First-principles data

Crystal & Symmetry & System & measured & Method & Remark & Volume [Å^3/atom] \\
\hline
Sr3BiO6 & R-3, no. 148 & -1% uniaxial strain parallel to [0001] & - & MACE-MPA-0 (machine-learned potential) & - & 17.2 \\
YZn2AlGa & P2221, no. 17 & - & - & DFT (r2SCAN) & - & 18.0 \\
YSi2 & P6/mmm & - & volume = 17.53 Å³/atom (diffraction) & DFT (r2SCAN) & - & 19.1 \\
ordered PbGe0.75Sn0.25 & Amm2, no. 38 & under an applied pressure of 1 GPa & - & PET-MAD-S 1.6 (machine-learned potential) & - & 32.8 \\
C28H30O2S2 & P-1, no. 2 & - & volume = 9.95 Å³/atom (293 K, diffraction) & PET-OMat-S+D3(BJ) (machine-learned potential) & - & 9.2 \\
GdZn2Ge2 & I4/mmm & - & - & PET-OMat-S (machine-learned potential) & - & 19.4 \\
1T-SiTe2 & - & - & - & DFT (LDA) & - & 26.1 \\
Fr2PtF6 & Fm-3m, no. 225 & - & - & PET-MAD-S 1.6 (machine-learned potential) & - & 20.7 \\
Ba3Bi2O7 & I4/mmm & +1% biaxial strain in the (001) plane & - & DFT-PBEsol & - & 17.7 \\
Ca2Pd3Ga & R-3m, no. 166 & - & - & DFT (r2SCAN) & - & 18.7 \\
A15 Cr3Si & - & +1% (001) biaxial strain & unstrained Cr3Si (Pm-3n): volume = 11.81 Å³/atom (diffraction) & SCAN & - & 11.2 \\
tetragonal CrB & - & under an applied pressure of 10 GPa & CrB (Cmcm) at ambient pressure: volume = 8.55 Å³/atom (diffraction) & SevenNet-l3i5 (machine-learned potential) & - & 8.1 \\
Rb2ZrI3Br3 & R-3m, no. 166 & under an applied pressure of 3 GPa & - & hybrid DFT (HSE06) & - & 34.4 \\
SmTi2AlN & P4/mmm & at 3 GPa & - & PET-OMat-S (machine-learned potential) & - & 16.8 \\
K4Cu2AsSb & Amm2 & -2% uniaxial strain along [100] & - & DFT (r2SCAN) & - & 30.0 \\
NaTiSe2 & C2/c, no. 15 & - & - & DFT-PBEsol & doubtful: it relaxed to a cell whose proportions differ from the given one's by over 8% & 21.2 \\